DFT results

DFT-r2SCAN gives Na5CuO2Te [P4/mmm] a stiffness matrix element C11 of 65.6 GPa, a stiffness matrix element C12 of 12.6 GPa, a stiffness matrix element C13 of 24.6 GPa, a stiffness matrix element C33 of 70.6 GPa, a stiffness matrix element C44 of 11.4 GPa and a stiffness matrix element C66 of 19.5 GPa.
DFT-r2SCAN predicts that HfCo2RuB [No. 123] has an interband imaginary permittivity ε″ at 0.5 eV of 22, an interband imaginary permittivity ε″ at 0.75 eV of 19, an interband imaginary permittivity ε″ at 1 eV of 22, an interband imaginary permittivity ε″ at 1.25 eV of 19, an interband imaginary permittivity ε″ at 1.5 eV of 19 and an interband imaginary permittivity ε″ at 2 eV of 21.
DFT-r2SCAN gives ScMgGa3 [Cmcm] an interband imaginary permittivity ε″ at 0.5 eV of 68, an interband imaginary permittivity ε″ at 0.75 eV of 62, an interband imaginary permittivity ε″ at 1 eV of 49, an interband imaginary permittivity ε″ at 1.25 eV of 35, an interband imaginary permittivity ε″ at 1.5 eV of 31 and an interband imaginary permittivity ε″ at 2 eV of 26.
DFT-r2SCAN predicts that LiPaTiO5 [No. 15] has an electron effective mass at 18° from the normal to the ab plane of 11 mₑ, an effective mass of electrons along the crystallographic b axis of 26 mₑ and an electron effective mass at 18° from the a axis of 48 mₑ.
DFT-r2SCAN predicts that CrMnGa [I4mm] has a Curie-Weiss temperature θ_CW of -2820 K.
DFT-r2SCAN gives TiTaC [No. 12] a plasma frequency of 4.21 eV, a √⟨v_F²⟩ of 4.41 ×10⁵ m/s, a λ × ρ_0 of 12.6 ×10⁻¹⁶ Ω m², a minimum plasma frequency of 3.40 eV, a largest intraband plasma frequency of 5.24 eV and a product of bulk resistivity and mean free path (ρ_0λ) along the optimal axis of 8.12 ×10⁻¹⁶ Ω m².
r2SCAN shifted to the HSE06 gap gives PbCuScSeS2 [No. 63] a refractive index n_a at 589 nm of 3.65, a n (E ∥ b, λ = 589 nm) of 3.46 and a refractive index for 589 nm light polarised parallel to the c-axis of 3.52.
DFT-r2SCAN gives Ca2Au3In6 [No. 189] a V_zz(Ca) of -0.28 ×10²¹ V/m², an asymmetry parameter η of the Ca EFG tensor of 0.00, a Ca quadrupolar coupling constant C_Q (absolute value) of 0.280 MHz and a highest Ca NQR frequency of 0.060 MHz.
DFT-r2SCAN predicts that Zr2AgGa2 [P4/mbm] has an average interband ε₂ between 800 and 2500 nm of 31.
r2SCAN shifted to the HSE06 gap gives Ca2CmO4 [Pbam] a calculated optical absorption onset relative to E_g of 0.14 eV, a direct absorption onset at α = 10 μm⁻¹ of 2.28 eV, a coefficient of direct absorption for 589 nm light of 7.7 per μm and a maximum theoretical PV efficiency for a 0.5-micrometer-thick absorber (direct absorption only) of 21.7 %.
DFT-r2SCAN gives 193Ir Mössbauer spectroscopy of LaIr6Ge6 [No. 191] an Ir IS vs. Ir metal of -1.01 mm/s.
DFT-r2SCAN predicts that Ba3Y2TcO9 [P-3m1] has a cell volume per atom of 15.4 Å³/atom.
DFT-r2SCAN predicts that LaNiAgP2 [P4/nmm] has an average La Bader charge of 1.65 e, an average Ni Bader charge of -0.01 e, an average Ag Bader charge of 0.04 e and an average P Bader charge of -0.84 e.
DFT-r2SCAN predicts that PrMgSi2 [No. 141] has a shear modulus G of 57.0 GPa, a Young's modulus of 137 GPa, a Poisson's ratio (μ) of 0.20, a theoretical density of 4.35 g cm⁻³, a B of 76.8 GPa and an A^U of 0.07.
DFT-r2SCAN gives CaPt4Ge2 [No. 136] a real permittivity ε′ at 633 nm of -2.8 and an ε_2 at 633 nm of 23.
r2SCAN+rVV10 predicts that Ag2PtCl6 [No. 148] has an energy above the convex hull of 0.0 meV/atom, a crystal binding energy relative to isolated atoms of 2.98 eV per atom, a theoretical density of 5.20 g cm⁻³ and a formation energy with SOC of -0.724 eV per atom. In experiments on Ag2PtCl6 (Fm-3m), the formation enthalpy is -527 kJ/mol (single crystal, 298 K).
r2SCAN+rVV10 predicts that C5H3Br2Cl2HgN [No. 14] has a V_zz(N) of -7.42 ×10²¹ V/m², an asymmetry parameter η of the N EFG tensor of 0.26, a N quadrupolar coupling constant C_Q (absolute value) of 3.67 MHz and a highest N NQR frequency of 2.99 MHz.
r2SCAN+rVV10 gives K4Y3PaTe8 [No. 166] a cell volume per atom of 35.2 Å³/atom.
r2SCAN+U+rVV10 gives FeAl2Br8 [No. 12] a calculated lowest direct bandgap of 3.22 eV.
r2SCAN+rVV10 gives Ag2TeS [Cm] a V_zz(Ag) of -15.6 ×10²¹ V/m², an asymmetry parameter η of the Ag EFG tensor of 0.21, a V_zz(Te) of 72.4 ×10²¹ V/m², an asymmetry parameter η of the Te EFG tensor of 0.17, a V_zz(S) of 16.0 ×10²¹ V/m² and an asymmetry parameter η of the S EFG tensor of 0.06.
DFT-r2SCAN gives Y3RhPt2InSn2 [No. 38] a stiffness matrix element C11 of 135 GPa, a stiffness matrix element C12 of 97.7 GPa, a stiffness matrix element C13 of 96.7 GPa, a stiffness matrix element C22 of 183 GPa, a stiffness matrix element C23 of 72.0 GPa and a stiffness matrix element C33 of 188 GPa.
DFT-r2SCAN predicts that FrCm(SeO4)2 [P-3] has a hole eff. mass (ab plane) of 14 mₑ.
r2SCAN+rVV10 gives NaHg2F8 [No. 12] an E_form of -1.52 eV per atom.
r2SCAN+rVV10 gives LiMgBr3 [C2/m] an energy separation between the two highest valence bands of 0.00 eV.
r2SCAN+rVV10 gives CdS2O3·2H2O [P21/c] a cell volume per atom of 11.3 Å³/atom. Measurements on CdS2O3·2H2O (P21/c) find a volume of 11.69 Å³/atom (293 K, diffraction).
DFT-r2SCAN gives Ba3In2Ga3 [No. 194] an average interband ε₂ between 800 and 2500 nm of 23.
r2SCAN+rVV10 predicts that La5Ga2Bi2 [No. 64] has a V_zz(Ga) of 4.96 ×10²¹ V/m², an asymmetry parameter η of the Ga EFG tensor of 0.14, a Ga quadrupolar coupling constant C_Q (absolute value) of 20.5 MHz, a highest Ga NQR frequency of 10.3 MHz, a V_zz(Bi) of 10.8 ×10²¹ V/m² and an asymmetry parameter η of the Bi EFG tensor of 0.57.
DFT-r2SCAN gives KBaAu2H6 [No. 15] a number of 1s electrons per hydrogen atom in filled states of 1.2 and an occupied H 1s band centre relative to E_F of -6.52 eV.
r2SCAN+U gives HgNiF6 [R-3] a ratio of bulk to shear moduli (K/G) of 2.61, a longitudinal elastic wave velocity (v_l) of 3.04 km s⁻¹, a shear-wave speed c_s of 1.53 km s⁻¹, an average acoustic velocity of 1.72 km s⁻¹, a θ_D of 220 K and a glass limit of κ_lat of 0.63 W m⁻¹ K⁻¹.
DFT-r2SCAN predicts that Ca2Pt4GaSi3 [No. 115] has an interband imaginary permittivity ε″ at 3 eV of 7.5 and an interband imaginary permittivity ε″ at 5 eV of 6.5.
DFT-r2SCAN predicts that Li4GeO4 [No. 63] has a ratio of bulk to shear moduli (K/G) of 1.69, a longitudinal elastic wave velocity (v_l) of 7.14 km s⁻¹, a shear-wave speed c_s of 4.11 km s⁻¹, an average acoustic velocity of 4.56 km s⁻¹, a θ_D of 641 K and a glass limit of κ_lat of 1.9 W m⁻¹ K⁻¹.
DFT-r2SCAN gives CoNi [No. 12] a NN Co–Co separation of 2.43 angstrom and a NN Ni–Ni separation of 2.43 angstrom.